First-principles data

Ba2HfSe4 [I4/mmm]; r²SCAN; volume 31.3 Å³ per atom
CaGa3 [Pm-3m]; PBEsol+D3(BJ); volume 18.3 Å³ per atom
Si3C [P-4m2], -0.8% biaxial strain in the (001) plane; GGA-PBEsol; volume 14.4 Å³ per atom
Hf3NbGa2N2 [P3m1]; SevenNet-0 (machine-learned potential); volume 15.4 Å³ per atom
SbAs3N4O4 [P1]; LDA; volume 15.4 Å³ per atom
Be2Hg2ZnS5 [I-4m2], -2.4% uniaxial strain along [110]; PET-MAD-S 1.6 (machine-learned potential); volume 19.4 Å³ per atom
Mg3SSeTe [Cm]; GGA-PBEsol; volume 27.0 Å³ per atom
CoPt2Sn [P4/mmm]; PET-OMat-S (machine-learned potential) (remark: not the ground state); volume 15.6 Å³ per atom
K2Ta2SeS3 [P3m1]; WC; volume 20.1 Å³ per atom
SrAuIn2Ge [I4mm]; LDA; volume 23.4 Å³ per atom
tetragonal LaVO4 [I4_1/amd], at 1.5 GPa; GGA-PBEsol; volume 14.7 Å³ per atom [measured: LaVO4 (P21/c) at ambient pressure: volume = 13.91 Å³/atom (diffraction)]
Cd2ScPd2 [C2/m]; MACE-MPA-0 (machine-learned potential) (remark: doubtful); volume 18.5 Å³ per atom
Ti5W [P-1]; HSE; volume 16.9 Å³ per atom
CuSn2 [Fm-3m]; MS-B86bl; volume 22.1 Å³ per atom
Ti2ZrVGe2 [P-4m2], -1% biaxial strain in the (001) plane; SG4; volume 16.1 Å³ per atom
Ga2NAs [R3m]; WC; volume 17.0 Å³ per atom